HSE predicts that ZrSn(BO3)2 [R-3] has a calculated VBM–CBM gap of 4.55 eV.
HSE gives orthorhombic AlPS4Zn4 [Imm2] a calculated VBM–CBM gap of 3.20 eV.
HSE predicts that rhombohedral Ba2BrLa2N3 [R-3m] has a calculated VBM–CBM gap of 1.39 eV.
r2SCAN+rVV10 gives trigonal Cd6Rb [P-31m] a calculated VBM–CBM gap of 0.00 eV.
HSE predicts that hexagonal AsBa2CuF2 [P63/mmc] has a calculated VBM–CBM gap of 1.54 eV.
HSE predicts that hexagonal Ba3O9RaTa2 [P63/m] has a calculated VBM–CBM gap of 5.62 eV.
r²SCAN gives rhombohedral ordered Rb0.5Na0.5NbO3 [R3m] a calculated VBM–CBM gap of 2.89 eV.
DD-r2SCANH with spin-orbit coupling predicts that tetragonal scheelite BiO4V has a calculated VBM–CBM gap of 3.35 eV.
r²SCAN predicts that tetragonal Se3Tl5 [I4/mcm] has a calculated VBM–CBM gap of 0.00 eV.
HSE gives NH4Cl3 [Pnma] a calculated VBM–CBM gap of 4.08 eV.
HSE predicts that chalcopyrite AlCuTe2 has a calculated VBM–CBM gap of 2.22 eV. Experiment gives AlCuTe2 (I-42d) a band gap of 2.06 eV.
HSE predicts that trigonal As2HfK2O8 [P-3] has a calculated VBM–CBM gap of 6.12 eV.
r2SCAN+rVV10 predicts that BiSF [P212121] has a calculated VBM–CBM gap of 1.50 eV.
HSE gives monoclinic ClCsF2Pb [Cm] a calculated VBM–CBM gap of 4.40 eV.
HSE gives WZ InP a calculated VBM–CBM gap of 1.35 eV. Measurements on InP (P63mc) find a band gap of 1.42 eV (nanostructure, 300 K, photoluminescence).
evGW0 predicts that cubic CaH3Li [Pm-3m] has a calculated VBM–CBM gap of 3.50 eV.
HSE gives rhombohedral InS3Y [R-3] a calculated VBM–CBM gap of 2.82 eV.
rev-vdW-DF2 predicts that BiHf4Te3 [P-6m2] has a calculated VBM–CBM gap of 0.00 eV.
GGA-PBE gives orthorhombic Ba2CaGa [Cmcm] a calculated VBM–CBM gap of 0.00 eV.
LDA predicts that orthorhombic Au3K2Pb [Pmma] has a calculated VBM–CBM gap of 0.00 eV.
HSE predicts that monoclinic ordered Rb0.5Na0.5GeI3 [P21] has a calculated VBM–CBM gap of 2.93 eV.
rev-vdW-DF2 predicts that hexagonal PoS3Ti2 [P-6m2] has a calculated VBM–CBM gap of 0.00 eV.
HSE predicts that Ag2SrGeS4 [I222] has a calculated VBM–CBM gap of 1.41 eV. When Ag2SrGeS4 (tetragonal) is measured, the band gap is 1.73 eV.
r²SCAN gives orthorhombic O3W [Ima2] a calculated VBM–CBM gap of 1.08 eV. In experiments on O3W (phase not stated), the band gap is 2.8 eV (orthorhombic).
HSE gives orthorhombic GaNaOSe [Pmc21] a calculated VBM–CBM gap of 3.36 eV.
HSE predicts that Li2SnO3 [C2/m] has a calculated VBM–CBM gap of 5.10 eV.
HSE predicts that trigonal CsMo2O8Sc [P-3m1] has a calculated VBM–CBM gap of 5.21 eV.
HSE gives orthorhombic K2PbZn [Cmcm] a calculated VBM–CBM gap of 0.48 eV.
HSE predicts that SrGa2SiS6 [P1] has a calculated VBM–CBM gap of 3.72 eV.
HSE predicts that RbUO3Cl [C2/m] has a calculated VBM–CBM gap of 3.82 eV.
HSE predicts that cubic Pd3S4Yb [Pm-3n] has a calculated VBM–CBM gap of 0.00 eV.
rev-vdW-DF2 gives cubic NaTaO3 [Pm-3m] a calculated VBM–CBM gap of 2.31 eV. When NaTaO3 (perovskite, Pnma) is measured, the band gap is 3.96 eV.